Cs2NaInBr6 (space group Fm-3m) by DFT (PBEsol) => maximum phonon frequency at Γ (simulation cell) 181.5 1/cm
PtMn2Ge (space group P4/mmm), -3.6% uniaxial strain parallel to [100] by r2SCAN meta-GGA => electronic density of states near the Fermi level (within about 0.2 eV) 0.502 states/eV per atom, average band velocity magnitude at EF 5.001 10⁵ m/s, spin polarisation near the Fermi level 12.60 %, largest atomic spin magnetic moment 3.980 μ_B, E_strained − E_unstrained 5.844 meV per atom, uniaxial stress (+ tensile, − compressive) -3.539 GPa
TiMo3CN3 (space group Pm-3m), on the lattice of TiNb3CN3 by r2SCAN meta-GGA => electronic density of states near the Fermi level (within about 0.2 eV) 0.628 states/eV per atom
TaNbV2C3 (space group R3m) by HSE06 hybrid DFT => theoretical band gap 0.00 eV
ZnTiMg (space group P4/nmm) by DFT-LDA (remark: doubtful: it includes the strain energy of another functional's geometry) => ΔHf -0.09 eV per atom
SnHfSe3Te (space group P3m1) by optB88-vdW => ΔHf -0.76 eV per atom
ScY3P4 (space group Pm-3m) by r2SCAN meta-GGA => bulk modulus B 92 GPa
ordered NaBa0.5Sr0.5Sb (space group P-4m2) by SCAN+rVV10 => theoretical minimum vertical band gap 1.699 eV
V2HfN (space group P4/nmm), using the HfTa2N cell parameters by DFT (PBEsol) => magnetization M 0.12 μB/atom
ordered KSe0.75S0.25 (space group P3m1) by DFT (PBEsol) (remark: doubtful) => εs 7.2
ZnRu3 (space group P4/mmm), using the Co3Zn cell parameters by r2SCAN meta-GGA => electronic density of states near the Fermi level (within about 0.2 eV) 0.832 states/eV per atom, average band velocity magnitude at EF 5.058 10⁵ m/s
BiTeF (space group P6_3mc), +1% equibiaxial strain in (0001) by SOGGA => theoretical minimum vertical band gap 1.376 eV
ZnCd5Se6 (space group P3m1), using the Cd5ZnS6 cell parameters by HSE06 hybrid DFT => theoretical band gap 1.83 eV
TaW2B6 (space group R-3m) by HSE06 hybrid DFT => lowest ω_opt(Γ) (< 0 if imaginary) 102.2 1/cm
Al3GaN3As (space group Cm), pressure: 2 GPa by r2SCAN meta-GGA => mean atomic volume 13.1 Å^3/atom
KTaN2 (space group I-42d) by MS-B86bl => theoretical band gap 2.75 eV [expt.: KTaN2 (Pbca): band gap = 2.5 eV (powder, diffuse reflectance)]
In3Al2GaP6 (space group C2/m) by TASK => electronic density of states near the Fermi level (within about 0.4 eV) 0.366 states/eV per atom
PbB2SeS3 (space group C2) by r2SCAN meta-GGA => εs 29.4
SiH3I (space group Pmn21) by AFQMC => atomization energy per atom 2.772 eV per atom
MoNbV6 (space group Amm2) by r2SCAN meta-GGA => theoretical density 7.262 g/cm³, ⟨dNN⟩ 2.575 Å, a-axis lattice constant 4.327 Å, lattice constant b 6.109 Å, lattice constant c 8.556 Å, Nb-site bond length averaged over the 8 nearest neighbours 2.650 Å
GaRuMg (space group I4mm) by RPA@r2SCAN (remark: doubtful: it includes the strain energy of another functional's geometry) => ΔHf -0.23 eV per atom
HgRb2Se2 (space group I4/mmm) by r2SCAN meta-GGA => ΔHf -1.00 eV per atom
InCsS2 (space group I-4m2) by SG4 => elastic stiffness coefficient c33 54.12 GPa, elastic stiffness coefficient c44 20.15 GPa, Poisson's ratio from the Hill-averaged bulk and shear moduli 0.264, longitudinal sound speed in the polycrystalline material 3.577 km/s, isotropic aggregate VS 2.024 km/s, ΘD (elastic) 219.2 K
ZnNb2Sc (space group P4/mmm) by HISS => lowest ω_opt(Γ) (< 0 if imaginary) 133.8 1/cm
PdPt2 (space group I4/mmm) by DFT (PBEsol) => electrical resistivity at 300 K 9.0 μΩ-cm
Ge2STe (space group R3m), at 4 GPa by r2SCAN+rVV10 => ΔV/V0 -8.108 %
TaZrCo4Si4 (space group Cmmm) by PBEsol+DMFT => largest persistent d-electron local moment in the paramagnet 0.119 μ_B, instantaneous d-shell moment (maximum over sites) 1.342 μ_B, effective mass enhancement 1.216
Al2MgSe4 (space group R-3m) by r2SCAN+D3(BJ) (remark: without LO-TO splitting) => ω_max(Γ) 483 1/cm
Cd3GeI8 (space group R-3m), +1% biaxial strain parallel to (0001), zero out-of-plane strain by DFT-LDA => theoretical minimum vertical band gap 2.005 eV
GaAl4As2Bi3 (space group I-4m2), using the GaAl4As2Sb3 cell parameters by r2SCAN meta-GGA => ⟨dNN⟩ 2.574 Å, Bi-site bond length averaged over the 4 nearest neighbours 2.665 Å
SnCaSe2 (space group R-3m) by DFT-LDA (remark: without LO-TO splitting) => ω_max(Γ) 210 1/cm
In2V4CO (space group P-3m1) by WC => ΔHf -0.63 eV per atom